AuIn4Ni (P4/mmm) by DFT-PBEsol => V/N 21.1 Å3/atom
α-Ga2O3 (R-3c), +4.5% uniaxial strain along [1-100], other dimensions held by DFT-r2SCAN => average distance from each atom to its closest neighbor 1.939 Å, shortest Ga–neighbor distance in the first coordination shell 1.928 Å, d_max from Ga to its first coordination shell 2.143 Å
Nowotny–Juza LiPZn, -3% (111) biaxial strain by DFT-r2SCAN => strain energy 16.78 meV/atom, average in-plane stress (σxx + σyy)/2 (tensile > 0) -5.782 GPa
PbSeSn2Te2 (C2) by vdW-DF3-opt2 (remark: doubtful: it includes the strain energy of another functional's geometry) => heat of formation -0.38 eV atom⁻¹
Cu2TaW (Pm) by PET-OMat-S (machine-learned potential) (remark: without LO-TO splitting) => top zone-centre optical mode 260 cm-1
IrPdSc2 (P4/mmm) by DFT-PBEsol => stiffness matrix element C13 128.2 GPa, stiffness matrix element C33 189.5 GPa, stiffness matrix element C44 65.47 GPa, Hill-averaged Poisson ratio 0.345, vL (polycrystal) 4.738 km/s, aggregate shear-wave velocity VS 2.303 km/s
CdPbF6 (R-3) by r2SCAN+SOC => V/N 15.6 Å3/atom
KNaRbSb (F-43m) by RPA@r2SCAN (remark: doubtful: it includes the strain energy of another functional's geometry) => heat of formation -0.53 eV atom⁻¹
C6MoNb2TaTi2 (C2), -1.5% (001) biaxial strain by r2SCAN+rVV10+SOC => V/N 10.4 Å3/atom
BPt2 (P4/mmm) by DFT (LDA) => electronic DOS in a window of about ±0.4 eV centered on the Fermi energy 0.284 states/eV per atom
GeIr3Pd3Si2 (P-6), same cell size and shape as Pd3Ni3GeSi2 by DFT-r2SCAN => average distance from each atom to its closest neighbor 2.366 Å, average distance from the Ir site to its 4 nearest neighbors 2.341 Å
TiTaNb2Ge2 (P4mm) by r2SCAN-L => V/N 17.1 Å3/atom
HfPtS6Zr (P3m1) by rVV10 => orientationally averaged effective hole mass (harmonic average) 0.858 mₑ, VRH shear modulus G 27.88 GPa, E_Hill 68.92 GPa, stiffness matrix element C11 148.7 GPa, stiffness matrix element C12 34.49 GPa
Cd2Cs (Imma) by DFT-PBEsol (remark: without LO-TO splitting) => top zone-centre optical mode 90 cm-1
Cd2SeTe (I-42d), external pressure of 1 GPa by DFT-HSE06 => V/N 31.3 Å3/atom
AgNi2Zn (P4/mmm) by MACE-MPA-0 (machine-learned potential) (remark: doubtful: it relaxed to a cell whose proportions differ from the given one's by over 8%; without LO-TO splitting) => top zone-centre optical mode 214 cm-1
CsSbSr (P4/nmm) by optB88-vdW => computed smallest direct gap 1.313 eV
CoTa2 (I4/mcm) by BLYP => electronic DOS in a window of about ±0.2 eV centered on the Fermi energy 0.909 states/eV per atom
monoclinic BaBiO3 (C2/m), -2% (001) biaxial strain by DFT-PBEsol (remark: doubtful: the gap is so narrow that the bands may be crossed or inverted) => computed Eg 0.10 eV
Heusler AlNi2Ta by PET-MAD-S 1.6 (machine-learned potential) => V/N 13.0 Å3/atom
ScInSe2 (Cm) by BEEF-vdW => V/N 26.8 Å3/atom
Ba3O4Pt (I4/mmm) by DFT-r2SCAN (remark: doubtful) => orientationally averaged effective hole mass (harmonic average) 2.898 mₑ
CoZn (Pm-3m) by RPA@PBEsol (remark: doubtful: it includes the strain energy of another functional's geometry) => heat of formation 0.04 eV atom⁻¹
half-Heusler AsCoZr by r2SCAN-L => orientationally averaged effective hole mass (harmonic average) 1.252 mₑ
Ni2O4Si (Fd-3m), -0.8% (110) biaxial strain by TASK => max. atomic spin moment ms 1.679 Bohr magnetons [measured: Ni2O4Si (Pnma): ordered moment = 2.08 μB (for Ni, the larger of two sites' moments, at 2 K, by neutron diffraction, on a powder)]
GaRhSr (P4/nmm), +1.5% (001) biaxial strain by PBEsol+DMFT => largest screened d-shell local moment in the paramagnetic phase 0.037 Bohr magnetons, largest instantaneous d-shell moment m_inst 1.115 Bohr magnetons, mass enhancement m*/m 1.031
NbTaS3Se (P3m1) by r2SCAN+rVV10 (remark: without LO-TO splitting) => top zone-centre optical mode 386 cm-1
Ge2MoSi2V3 (Pmm2) by DFT-r2SCAN => electronic DOS in a window of about ±0.2 eV centered on the Fermi energy 0.606 states/eV per atom
Al3V2Zn3 (C222) by DFT-PBEsol => mean Zn–neighbor distance (12 nearest neighbors) 2.717 Å
PdSnTe4 (C2/m) by rVV10 => V/N 30.0 Å3/atom
AsLaO6Pt (P312), same cell size and shape as LaPtSbO6 by DFT-HSE06 => computed Eg 3.81 eV
Ga2MgS3Te (P1) by PET-OMat-S (machine-learned potential) => elastic-constant Debye temperature TD 258.9 K